Crystal	Symmetry	Case	Theory	Result	observed
rock salt LiBr	Fm3̄m, No. 225	at 1.5 gigapascals	r2SCAN	melting point 1061 K	LiBr (cubic, Fm-3m) at ambient pressure: melting point = 547 °C
NbW3S3Se5	Cm	-1% uniaxial strain along [001]	PBE+D3(BJ)	strain energy Es 1.131 meV atom⁻¹; uniaxial stress σ (positive in tension) -1.930 GPa	-
rhombohedral ordered RuGe₀.₂₅Si₀.₇₅	R3, No. 146	-	PBE	formation enthalpy -0.53 eV per atom	-
matlockite (PbFCl)	P4/nmm, No. 129	(001)-plane biaxial strain: +3%	LDA	theoretical minimum direct band gap 3.190 eV	unstrained PbFCl (P4/nmm): optical gap = 4.59 eV (single crystal, transmission edge)
Fe2Co5Ni	P4/mmm	-	PET-OMat-S (machine-learned potential)	formation enthalpy 0.02 eV per atom	-
monoclinic WRuSi₄ (tungsten ruthenium silicide)	C2/m, No. 12	-	PET-MAD-S 1.6 (machine-learned potential)	bulk elastic modulus 181 GPa	-
Sb₆STe₈	-	two-dimensional crystal, both in-plane lattice constants changed by +2.4%	AM05	EA 4.67 eV	-
tetragonal Sr₃SnTi₂O₉ (strontium tin titanium oxide)	P4/mmm, No. 123	-	SevenNet-l3i5 (machine-learned potential)	min. optical phonon freq. at Γ (imag. as negative) -178.4 1/cm	-
rhombohedral intermetallic CoCu₃	R3̄m, No. 166	(112̄0)-plane biaxial strain: -3%	MACE-MPA-0 (machine-learned potential)	strain energy Es 17.52 meV atom⁻¹; ⟨σ∥⟩ (tension positive) -8.270 GPa	-
zinc-blende GaAs	F-43m	+2% uniaxial strain along [110]	PBE	mean atomic volume 24.3 Å³ per atom	unstrained GaAs (F-43m): volume = 22.59 Å³/atom (diffraction)
rock salt PbSe	-	(001)-plane biaxial strain: +0.8%	r2SCAN	electron effective mass m* 0.15 m₀	unstrained PbSe (Fm-3m): electron mass = 0.07 m_e (300 K)
tetragonal TiO₂ (titanium oxide)	P4₂/nmc, No. 137	-	PBE	electron effective mass m* 0.72 m₀	TiO2 (anatase, I41/amd): electron mass = 1 m_e (single crystal)
orthorhombic Ge₃C₂	Imm2, No. 44	at 4 gigapascals	rev-vdW-DF2	theoretical electronic band gap 0.00 eV	-
rhombohedral CdSiO₃	R3̄c, No. 167	lattice parameters set to MgSiO₃ values	HSE06@PBE	theoretical minimum direct band gap 4.719 eV	unstrained CdSiO3 (P21/c): band gap = 5.1 eV (powder, 10 K, synchrotron UV-VUV luminescence excitation edge)
InP (indium phosphide)	-	ε_[110] = -3%, uniaxial	PBE	calculated density 4.646 g/cm^3; ⟨dNN⟩ 2.560 Å; minimum first-shell coordination distance d_min of In 2.560 Å; distance from In to its farthest first-shell neighbor 2.577 Å; strain averaged over the two transverse directions 0.789 %	unstrained InP (F-43m): density = 4.787 g/cm³ (300 K)
Mg2SSe	P-4m2	+1.2% biaxial strain in the (001) plane	r2SCAN	mean atomic volume 24.5 Å³ per atom	-